First-principles data

| Compound | Space group | Case | experiment | Theory | Remark | Result |
|---|---|---|---|---|---|---|
| ordered Hf$_{0.5}$Zr$_{0.5}$O$_2$ | P-4m2 | at p = 3 GPa | - | revTPSS | - | calculated smallest direct gap 4.453 eV |
| monoclinic Cd$_3$O$_6$Te | - | +2% (001) biaxial strain | - | DFT-PBEsol | - | mean electron effective mass 0.16 electron masses |
| ordered Zr$_{0.25}$Ti$_{0.75}$Si | Cc | - | - | PET-MAD-S 1.6 (machine-learned potential) | without LO-TO splitting | highest zone-center phonon frequency 469 cm⁻¹ |
| Zr4Al3 | P6/mmm | +2.4% biaxial strain in the (0001) plane, other dimensions held | - | DFT-r2SCAN | - | mean distance to the nearest neighbour 2.828 Å; shortest distance from Zr to its first shell of neighbours 2.586 Å; longest distance from Zr to its first shell of neighbours 3.466 Å |
| Pt2Ag2AlAs | P4mm, #99 | (100) in-plane biaxial strain of -1% | - | DFT-PBEsol | - | volume 16.8 Å³ per atom |
| AsBiCd$_2$S$_6$ | P-31m | - | - | DFT-PBE | doubtful: the gap is so narrow that the bands may be crossed or inverted | calculated band gap 0.13 eV |
| cubic HfO$_3$Pb | Pm-3m | - | - | LAK | doubtful | hole mass (harmonic mean over directions) 1.596 m_e |
| α-BLiO$_2$ | - | at p = 6 GPa | BLiO2 (P21/c) at ambient pressure: volume 9.26 Å³/atom (diffraction) | PET-OMAD-S (machine-learned potential) | - | volume 8.0 Å³ per atom |
| Ge$_6$Mn$_3$Nb$_3$Y | P6mm | +0.8% (0001) biaxial strain | - | DFT-r2SCAN | - | calculated band gap 0.00 eV |
| ordered Ga$_{0.5}$Al$_{1.5}$S$_3$ | Cm | - | - | DFT-r2SCAN | - | formation energy -1.12 eV per atom |
| CaO$_6$SrTi$_2$ | Amm2 | -3% (001) biaxial strain | - | DFT-PBEsol | - | calculated smallest direct gap 2.582 eV |
| MoSe$_2$SnTe$_2$ | P-6m2 | - | - | rev-vdW-DF2 | - | formation energy -0.16 eV per atom |
| Li5F3Cl2 | R-3m | at 3 GPa | - | DFT-PBEsol | - | mean electron effective mass 0.74 electron masses |
| Co$_2$Fe$_2$MnNi$_7$ | P-4m2 | - | - | DFT-PBEsol | - | lattice constant a 3.512 Å; lattice constant c 10.43 Å; density 8.978 g/cm³; mean distance to the nearest neighbour 2.452 Å |
| Al$_2$C$_2$Ca | P2/m | - | - | DFT-r2SCAN | - | formation energy 0.05 eV per atom |
| KAuO2 | Cmcm | - | - | DFT (LDA) | - | calculated smallest direct gap 1.782 eV |
| AuCu3In4 | P2/m | - | - | PET-OMAD-S (machine-learned potential) | - | formation energy -0.03 eV per atom |
| Nb$_6$W | Fmmm | uniaxial [100] strain of -2.4% | - | DFT-PBE | - | density of states within about 0.2 eV of the Fermi level 1.131 states/eV per atom |
| K$_2$MoO$_6$Zr | P4/mmm | at p = 6 GPa | - | DFT-PBE | - | volume 13.1 Å³ per atom |
| HIV | P6$_3$/mmc | at p = 6 GPa | - | MACE-MPA-0 (machine-learned potential) | - | volume 20.4 Å³ per atom |
| AlGa$_2$P$_2$Sb | Imm2 | -2.25% (001) biaxial strain | - | DFT-PBEsol | - | volume 22.3 Å³ per atom |
| GaSi | P6$_3$mc | - | - | SCAN | doubtful: it includes the strain energy of another functional's geometry | formation energy 0.36 eV per atom |
| MnP-type PW | Pnma | - | volume 14.39 Å³/atom (diffraction) | DFT-PBE | - | volume 14.6 Å³ per atom |
| GeSi$_3$TaTi$_3$ | Pmm2 | - | - | DFT-PBEsol | - | formation energy -0.51 eV per atom |